Calculated properties

Compound  Symmetry  Case  Method  Remark  Result  experiment
SrBiAsO$_{6}$  P312  -  DFT-PBEsol  -  volume 14.2 Å³/atom  -
Y2AsN  P4/mmm  -  DFT-r2SCAN  doubtful: the cell and its end members may not have kept one structure  energy of mixing from YN and YAs in the Fm-3m structure 477.6 meV/atom  -
TaMoVCrC$_{2}$  P4mm  +2% strain applied along the [110] axis  DFT-HSE06  without LO-TO splitting  highest zone-center phonon 738 cm-1  -
In$_{2}$Al$_{3}$P$_{5}$  I-4m2  -  DFT (LDA)  -  bulk modulus 81 GPa  -
Li2TaNbO6  Amm2  +1% biaxial strain in the (001) plane, other dimensions held  DFT-HSE06  -  calculated smallest direct gap 5.090 eV  -
Cd$_{2}$Si$_{2}$AsSb$_{3}$  C2  -  evGW0@r²SCAN  -  calculated band gap 0.87 eV  -
ZrS$_{2}$  P6$_{3}$mc  +2% strain applied along the [11-20] axis  r²SCAN+D3(BJ)  without LO-TO splitting  highest zone-center phonon 347 cm-1  unstrained ZrS2 (1T trigonal, P-3m1): highest zone-centre phonon 334 cm⁻¹ (300 K, micro-Raman spectroscopy)
Tl$_{2}$PbICl$_{3}$  Cm  -  AM05  -  formation energy -0.93 eV/atom  -
Nb$_{3}$WB$_{4}$  Cm  -  r²SCAN+SOC  -  calculated band gap 0.00 eV  -
SrRuO$_{4}$F  C2/m  at the lattice parameters of CaRuO$_{4}$F  DFT-HSE06  -  largest spin moment on one atom 0.435 μB  -
VPd$_{2}$Zn  P4/mmm  -  DFT-PBEsol  without LO-TO splitting  highest zone-center phonon 275 cm-1  -
Ta2RhAu3  Pm  -  DFT-r2SCAN  -  volume 16.6 Å³/atom  -
GaSiO$_{3}$  P-31m  -  PBEsol+D3(BJ)  -  formation energy -2.21 eV/atom  -
SrPbAs  Cmcm  -  MS-B86bl  -  density of states within about 0.2 eV of the Fermi level 0.357 states/eV per atom  -
NaCl-type HgS  -  -  HISS  -  density of states within about 0.2 eV of the Fermi level 0.287 states/eV per atom; mean Fermi velocity 4.732 10⁵ m/s  -
Sn$_{4}$PbTe$_{5}$  I4  -  DFT-PBEsol  -  elastic constant C44 15.82 GPa; Poisson's ratio (Hill average) 0.238; longitudinal speed of sound in a polycrystal 3.502 km/s; transverse speed of sound in a polycrystal 2.052 km/s; elastic Debye temperature 214.4 K  -
Tl2SnZn2Te4  C2/m  -  DFT (LDA)  doubtful: the gap is so narrow that the bands may be inverted  electron effective mass 0.18 m_e  -
Sb$_{2}$O$_{3}$  P2$_{1}$/c  -  DFT-PBEsol  -  highest zone-centre vibration of the computed cell 616.5 cm⁻¹  -
Mg$_{3}$CdS$_{3}$Se  Cm  -  DFT-r2SCAN  -  mean electronic relative permittivity 4.263; long-wavelength refractive index (mean over directions) 2.065  -
Ba$_{6}$ZrO$_{8}$  Fm-3m  -  DFT-PBEsol  -  static dielectric constant 26.8  -
weberite-type La$_{3}$TaO$_{7}$  Cmcm  -  DFT-PBEsol  -  volume 14.7 Å³/atom  -
Rb$_{4}$ClBr$_{3}$  Pm-3m  -2.4% strain applied along the [110] axis  BEEF-vdW  -  lowest optical phonon at the zone centre (negative if imaginary) 28.15 cm⁻¹  -
Al$_{3}$Ge  Pm-3m  -  DFT-r2SCAN  -  formation energy 0.17 eV/atom  -
InAl$_{3}$PAs$_{3}$  Pmm2  under 2 GPa pressure  evGW@r²SCAN  -  calculated band gap 2.08 eV  -
Mg2SeTe  P3m1  -  DFT-HSE06  -  calculated band gap 2.63 eV  -
InAl$_{2}$P$_{2}$Bi  Cm  -  DFT-r2SCAN  -  volume 25.4 Å³/atom  -
ZnSe  -  -  MGGAC  -  calculated smallest direct gap 2.712 eV  band gap 2.6 eV (0 K)
FrOsF$_{6}$  R-3m  -  DFT-r2SCAN  -  volume 19.6 Å³/atom  -
TaMoSi$_{3}$C$_{5}$  R3m  -  SG4  -  formation energy 0.13 eV/atom  -
SrCu2O2  I41/amd  -2% uniaxial strain along [001]  DFT-PBEsol  -  energy relative to the unstrained cell 2.665 meV/atom; uniaxial stress, positive in tension -2.986 GPa  -
L12 Fe$_{3}$Ga  -  applied [001]–[110] shear of +1.5%  DFT-HSE06  -  density of states within about 0.2 eV of the Fermi level 0.442 states/eV per atom; spin polarisation near the Fermi level -42.89 %; largest spin moment on one atom 3.006 μB; energy relative to the unstrained cell -3.440 meV/atom; shear stress -1.296 GPa  unstrained Fe3Ga (Fm-3m): ordered moment 1.7 μB (for Fe)
Nb$_{3}$HfCN$_{3}$  P4mm  -  DFT-r2SCAN  -  density 9.552 g/cm³; mean distance to the nearest neighbour 2.204 Å; lattice constant a 3.145 Å; lattice constant c 8.985 Å; mean distance from the Nb site to its 6 nearest neighbours 2.232 Å  -